## CuFeO2 [Pna21]
HSE results
theoretical band gap: 1.9 eV
observed: CuFeO2 (R-3m): band gap 1.15 eV (optical)

## As2Cr2Mg [P42/nmc]
r2SCAN+rVV10 results
G-modulus: 9 GPa
Young's modulus: 25 GPa

## Ga3S4 [P21/c]
r2SCAN+rVV10 results
enthalpy of formation: -0.8 eV/atom

## Cu2O5Ti [Imma]
r²SCAN results
net magnetization: 0.0 Bohr magnetons per atom

## BGeO5Sc [P21/c]
r²SCAN results
net magnetization: 0.0 Bohr magnetons per atom

## B2CaCu2O6 [I-42m]
r2SCAN+U results
largest atomic magnetic moment: 0.69 μ_B
volume magnetization μ0M: 0.00 T
energy of the lowest non-ferromagnetic order relative to the ferromagnetic state: -10.4 meV per magnetic atom

## C26H26O2N10S14 [P-1]
HSE06+D3 results
net magnetization: 0.0 Bohr magnetons per atom

## GeMoO6Ti [P-421m]
r2SCAN+U results
remark: the magnetic order is undecided
largest atomic magnetic moment: 1.13 μ_B
volume magnetization μ0M: 0.00 T
energy of the lowest non-ferromagnetic order relative to the ferromagnetic state: -1 meV per magnetic atom